| Compound | Symmetry | System | measured | Functional | Remark | Result |
|---|---|---|---|---|---|---|
| ordered W$_{0.5}$Mo$_{0.5}$Se$_{0.5}$Te$_{1.5}$ | P3m1 | - | - | PBE0@PBE | - | computed maximum bandgap in the neighbourhood of the Fermi energy 1.735 eV; computed HOMO-LUMO energy gap ΔE$_{HL}$ 1.735 eV |
| ZnGeBr$_6$ | R3 | nanosheet, 1L | - | PET-MAD-S 1.6+D3(BJ) (machine-learned potential) | - | formation energy from the elements -0.8 eV atom⁻¹ |
| tin oxide (SnO$_2$) | P$\bar{3}$m1 | - | SnO2 (rutile, P42/mnm): band gap 3.8 eV (powder, UV-vis-NIR diffuse reflectance) | PBE+rVV10L | - | computed E$_{gap}$ 1.7 eV |
| KNb$_4$O$_5$F | P4/mmm | C-on-O substitution (4-fold site), 1 out of 15 | - | r2SCAN meta-GGA | - | lattice constant a 4.162 Å; unit-cell edge length c 8.402 Å; mean dopant–neighbour distance over the 4 closest atoms 2.060 Å; lattice volume change on a per-atom basis 0.359 % |
| B2 CoFe | - | neutral Co monovacancy, simulation box of 32 atoms | - | GGA-PBE | - | average nearest-neighbor outward relaxation at the defect site -0.081 Å; largest displacement magnitude among host-lattice atoms 0.081 Å |
| ordered PbTe$_{0.75}$S$_{0.25}$ | Pm$\bar{3}$m | - | - | GGA-PBEsol | - | ρ 8.123 g cm⁻³; average nearest-neighbor distance 3.168 Å; lattice constant a 6.335 Å; avg. distance from S to its 6 NNs 3.168 Å; avg. distance from Te to its 6 NNs 3.168 Å |
| titanium tantalum niobium carbide (TiTaNbC$_3$) | Pm | neutral Ti monovacancy (site 2 of 2), simulation box of 24 atoms | - | GGA-PBEsol | - | average nearest-neighbor outward relaxation at the defect site 0.059 Å; largest displacement magnitude among host-lattice atoms 0.070 Å |
| Sn$_2$CSi$_5$ | Cmm2 | neutral Sn monovacancy, simulation box of 32 atoms | - | GGA-PBEsol | - | average nearest-neighbor outward relaxation at the defect site -0.260 Å; largest displacement magnitude among host-lattice atoms 0.618 Å |
| beta-Si3N4 | P63/m | (0001) surface, 7.3 Å film | Si3N4 (amorphous): electron affinity 2.1 eV | AM05 | - | electron affinity 3.9 eV |
| MgZn4O5 | I4/mmm | (110) surface, 6.4 Å film | Zn0.8Mg0.2O (P63mc): electron affinity 3.7 eV (film, UPS and UV-vis Tauc gap) | B3LYP | - | electron affinity 2.9 eV |
| ordered MgS$_{0.8}$Te$_{0.2}$ | R$\bar{3}$m | - | - | RPBE | doubtful: it includes the strain energy of another functional's geometry | formation energy from the elements -1.2 eV atom⁻¹ |
| ordered Ga$_{0.4}$Al$_{0.6}$As | R3m | (11$\bar{2}$0) facet, slab thickness = 8.1 Å | - | DFT-LDA | - | ionization potential 5.3 eV |
| 4H-ZnS | - | (11$\bar{2}$0) facet, slab thickness = 3.8 Å | bulk ZnS (4H, P63mc): band gap 3.85 eV | PBE0 | - | computed lowest direct bandgap 4.878 eV |
| ordered HgS$_{0.5}$Se$_{0.5}$ | P3m1 | (11$\bar{2}$0) facet, slab thickness = 10.6 Å | - | r2SCAN meta-GGA | - | electron affinity 4.9 eV |
| Ga2Al3P2As3 | Cm | - | - | PET-OMat-S (machine-learned potential) | - | polycrystalline shear modulus in the Voigt-Reuss-Hill approximation 42.37 GPa; Hill Young's modulus E$_H$ 105.7 GPa |
| Li-Au-Cd compound Li$_2$AuCd | Fm$\bar{3}$m | - | - | r2SCAN meta-GGA | - | D(E) averaged from about 0.4 eV below to about 0.4 eV above E$_F$ 0.283 states/eV per atom |